{"compound": "Co7Cu3", "space_group": "Amm2", "system": "+2% uniaxial strain along [010]", "method": "PBEsol", "DOS within ~0.2 eV of E_F [states/eV per atom]": 0.810, "spin polarisation near the Fermi level [%]": -55.47, "highest spin magnetic moment among all atomic sites [μ_B]": 1.646, "strain energy [meV atom⁻¹]": 3.572, "axial stress under uniaxial loading (tensile positive) [GPa]": 4.953}
{"compound": "orthorhombic Ru7Co", "space_group": "No. 47", "method": "revPBE", "DOS within ~0.2 eV of E_F [states/eV per atom]": 1.189, "spin polarisation near the Fermi level [%]": -6.62, "highest spin magnetic moment among all atomic sites [μ_B]": 1.158}
{"compound": "tetragonal SrPd2As2", "space_group": "No. 139", "method": "rev-vdW-DF2", "DOS within ~0.2 eV of E_F [states/eV per atom]": 0.408}
{"compound": "hexagonal PbGe", "space_group": "No. 186", "system": "-0.75% isotropic strain within the (11-20) plane", "method": "LAK", "DOS within ~0.2 eV of E_F [states/eV per atom]": 0.112, "strain energy [meV atom⁻¹]": 0.942, "average in-plane normal stress (+ tensile, − compressive) [GPa]": -0.585}
{"compound": "tetragonal RuFeSi4", "space_group": "No. 123", "method": "AM05", "DOS within ~0.2 eV of E_F [states/eV per atom]": 0.568}
{"compound": "L12 Fe3Ge", "experimental value": "ordered moment 2.2 μB (for Fe, by magnetisation measurements)", "method": "r2SCAN", "DOS within ~0.2 eV of E_F [states/eV per atom]": 0.465, "mean Fermi velocity ⟨v_F⟩ [10⁵ m/s]": 4.825, "spin polarisation near the Fermi level [%]": 4.38, "highest spin magnetic moment among all atomic sites [μ_B]": 2.605}
{"compound": "Zr2AlC MAX phase", "space_group": "No. 194", "method": "LDA", "DOS within ~0.2 eV of E_F [states/eV per atom]": 0.346}
{"compound": "hexagonal CaY6Li", "space_group": "No. 187", "method": "LDA (VWN)", "DOS within ~0.2 eV of E_F [states/eV per atom]": 2.055}
{"compound": "AuCuSn8", "space_group": "C222", "system": "+2% uniaxial strain along [100], other dimensions held", "method": "r2SCAN", "remark": "doubtful", "DOS within ~0.2 eV of E_F [states/eV per atom]": 0.436}
{"compound": "C11b Cr2Al", "system": "uniaxial [110] strain of +2%, laterally clamped", "method": "RPBE", "DOS within ~0.2 eV of E_F [states/eV per atom]": 0.905, "mean Fermi velocity ⟨v_F⟩ [10⁵ m/s]": 2.557, "strain energy [meV atom⁻¹]": 4.933, "axial stress under uniaxial loading (tensile positive) [GPa]": 6.373}
{"compound": "B2 CoAl", "space_group": "Pm-3m", "system": "on the lattice of CoFe", "method": "r2SCAN", "DOS within ~0.2 eV of E_F [states/eV per atom]": 0.403, "mean Fermi velocity ⟨v_F⟩ [10⁵ m/s]": 3.430, "spin polarisation near the Fermi level [%]": 60.13, "highest spin magnetic moment among all atomic sites [μ_B]": 0.166}
{"compound": "rhombohedral Cd2STe", "space_group": "No. 166", "method": "SCAN", "DOS within ~0.2 eV of E_F [states/eV per atom]": 0.216, "mean Fermi velocity ⟨v_F⟩ [10⁵ m/s]": 5.230}
{"compound": "SnPb2CGe2", "space_group": "I-4m2", "method": "PBE", "DOS within ~0.2 eV of E_F [states/eV per atom]": 0.234}
{"compound": "monoclinic GaAl", "space_group": "No. 12", "system": "(001) plane strained biaxially by +3%, remaining dimensions unchanged", "method": "r2SCAN", "remark": "doubtful: the k-mesh, or the interpolation on it, may be too coarse", "DOS within ~0.2 eV of E_F [states/eV per atom]": 0.363}
{"compound": "In2MgPb", "space_group": "P63/mmc", "system": "on the lattice of Na2MgPb", "method": "PBE", "remark": "doubtful: the k-mesh, or the interpolation on it, may be too coarse", "DOS within ~0.2 eV of E_F [states/eV per atom]": 0.387}
{"compound": "cubic Co2ZnAs", "space_group": "No. 225", "method": "r2SCAN+rVV10", "DOS within ~0.2 eV of E_F [states/eV per atom]": 0.384, "mean Fermi velocity ⟨v_F⟩ [10⁵ m/s]": 5.159, "spin polarisation near the Fermi level [%]": 1.10, "highest spin magnetic moment among all atomic sites [μ_B]": 0.895}